DFT results

crystal; symmetry; system; method; remark; result; observed
Sr₂Ca₂Zn₂BiAs₃; Cm; -; r2SCAN meta-GGA; -; theoretical band gap 0.72 eV; -
Y2VAsO8; I-4m2; -; PET-OMAD-S (machine-learned potential); -; "lowest ω_opt(Γ) (< 0 if imaginary) 99.07 cm⁻¹; κl,avg (300 K) 7.920 W/m-K; lattice thermal conductivity perpendicular to the c axis at 300 K 6.506 W/m-K; c-axis phonon thermal conductivity κph at T = 300 K 10.75 W/m-K; directionally averaged lattice thermal conductivity at 300 K without isotope scattering 7.928 W/m-K"; -
In₅B₂AsSb₆; R3m; -; r2SCAN meta-GGA; without LO-TO splitting; top zone-centre optical mode 583 cm⁻¹; -
Ba₄N₂FCl; R-3m; -; GGA-PBEsol; -; conduction-band effective mass 0.58 m₀; -
Ag₂ZnSiSSe₃; Cm; -; r2SCAN meta-GGA; -; "D_calc 5.168 g/cc; mean distance to the closest neighbouring atom 2.325 angstrom; a-axis lattice constant 7.693 angstrom; cell length b 7.801 angstrom; unit-cell edge length c 7.275 angstrom; interaxial angle β in the conventional cell 121.7 deg"; -
B₅N₂P₂As; I-4m2; -; r2SCAN meta-GGA; -; directionally averaged hole effective mass (harmonic mean) 0.279 m₀; -
zinc silicon nitride; R-3m; -; GGA-PBEsol; -; εs 42.9; -
Ti2TaVC4; R-3m; -; r2SCAN meta-GGA; -; electronic density of states near the Fermi level (within about 0.2 eV) 0.318 states/eV per atom; -
Sn₇C; P-43m; -; r2SCAN meta-GGA; -; incompressibility 53 GPa; -
Li3InAl2S6; I-4; on the lattice of Li3InAl2Se6; r2SCAN meta-GGA; -; "mean distance to the closest neighbouring atom 2.413 angstrom; mean S-site bond distance (CN = 4) 2.516 angstrom"; -
RhPt₂Mg₃; P4/mmm; -; HSE06 hybrid DFT; without LO-TO splitting; top zone-centre optical mode 343 cm⁻¹; -
TiTaGe; P4/nmm; -; r2SCAN meta-GGA; -; theoretical band gap 0.00 eV; -
InSbSSe₂; P3m1; shear strain of +4.5% between the [11-20] and [1-100] directions; HSE06+D3(BJ); without LO-TO splitting; top zone-centre optical mode 251 cm⁻¹; -
germanium selenide; R-3m; -; r2SCAN+rVV10; -; volume per atom 23.7 A^3/atom; GeSe (Pnma): volume = 22.57 Å³/atom (diffraction)
MgZn₂O₃; I4/mmm; biaxial ε∥ = +1.5%, (001) plane; r2SCAN meta-GGA; -; "energy difference ΔE with respect to the unstrained lattice 3.364 meV atom⁻¹; mean in-plane stress σ∥ (positive = tensile) 3.639 GPa"; -
FrRbTiCl₆; F-43m; -; PET-MAD-S 1.6 (machine-learned potential); -; "polycrystalline shear modulus in the Voigt-Reuss-Hill approximation 8.73 GPa; Hill Young's modulus EH 22.37 GPa; c11 26.61 GPa; c12 12.38 GPa; c44 10.00 GPa; Hill-averaged Poisson ratio 0.282"; -